compound; symmetry; case; method; remark; result; expt.
C1 V1 W1; Pna2_1; -; r²SCAN; -; "elastic shear modulus 163 GPa; Young's modulus 415 GPa"; -
Al1 Be2 Na1 O4; R-3m; -; r²SCAN; -; ΔHf -2.83 eV per atom; -
La6 Mo1 Sb2; P-62m; -; r²SCAN; -; "density ρ 6.73 g/cm3; energy above the convex hull of competing phases 118 meV per atom; atomisation energy per atom 4.42 eV per atom; electronic density of states at the Fermi level N(EF) 0.79 per eV per atom"; -
Bi3InO6; R-3; (21-34) surface; r2SCAN+rVV10; a learned potential puts a cut that couldn't be used 0.16 J/m² lower; "electron affinity at the semilocal level 2.52 eV; IE (semilocal DFT) 5.13 eV"; -
ilmenite-type MgSnO3; -; -; HSE06; -; "calculated direct band gap 4.82 eV; calculated E_gap with SO coupling 4.59 eV; density ρ 5.64 g/cm3; energy above the convex hull of competing phases 15 meV per atom"; MgSnO3 (phase not stated): optical gap = 3.38 eV (film, direct allowed, spray-deposited from 1:1 Mg:Sn solution, annealed at 500 C, Tauc plot)
Ba1 Bi2 Tc4 Ti6; P4/mmm; -; r²SCAN; -; volume 20.4 A^3/atom; -
Al1 Bi1 Ir1 Na1 Ru2 Ti3; I-4m2; -; r²SCAN; -; magnetic moment 0.00 μB/atom; -
Ir1 Si1 Tb1(101); Pnma; -; PBEsol; -; work function φ 2.91 eV; -
Re2PtN; P-6m2; (0001) surface; r²SCAN; -; work function φ 5.83 eV; -
O12 S1 W3; P1; -; HSE06+D3; -; "calculated direct band gap 2.70 eV; calculated E_gap with SO coupling 2.63 eV; density ρ 6.31 g/cm3; energy above the convex hull of competing phases 33 meV per atom"; -
Al1 Ge1 O6 Sb1; P4_2nm; -; G0W0@r2SCAN (with r2SCAN's spin-orbit coupling added); -; "calculated direct QP gap (G₀W₀+SOC) 4.79 eV; calculated Eg,dir − Eg (G0W0+SOC) 0.00 eV"; -
AlF3; R-3; -; r²SCAN; -; bulk modulus K 35 GPa; AlF3 (R-3c): bulk modulus = 53.06 GPa (powder, 295 K, diamond-anvil X-ray diffraction)
Ga6 Os4 Si1 Zn1(100); P2; -; r²SCAN; -; work function φ 4.70 eV; -
Ru1 Sb2 Th6; P-62m; -; r²SCAN; -; bulk modulus K 81 GPa; -
Cu1 Na3 Nb2 O12 Sb2; P-1; -; HSE06; -; calculated direct band gap 2.02 eV; -
Na6 S5 Se1(11-20); P31m; -; r2SCAN+rVV10; may be polar; surface formation energy 0.51 J m⁻²; -
Ga1 Ni1 Sn1; R-3m; -; r²SCAN; -; volume 17.3 A^3/atom; -
Na2Ge2Se5; Cmcm; (110) surface; r2SCAN+rVV10; -; surface formation energy 0.20 J m⁻²; -
Ga1 Na1 Se5 Zn3; P2_12_12_1; -; r²SCAN; -; bulk modulus K 48 GPa; -
B4 Sc1; P4/mbm; -; r²SCAN; -; magnetic moment 0.00 μB/atom; -
Ge1 O8 W2; P2_12_12_1; -; HSE06; -; "calculated direct band gap 3.94 eV; density ρ 5.89 g/cm3; energy above the convex hull of competing phases 48 meV per atom"; -
S1 V5 W4; Cmcm; -; r²SCAN; -; magnetic moment 0.00 μB/atom; -
N20 Si8 Ta6 Tl1 W2; P-6m2; -; PBEsol; -; "density ρ 8.06 g/cm3; energy above the convex hull of competing phases 29 meV per atom; electronic density of states at the Fermi level N(EF) 0.06 per eV per atom"; -
Hf2 N1 Sb2; P-3m1; -; revTPSS; -; ΔHf -0.93 eV per atom; -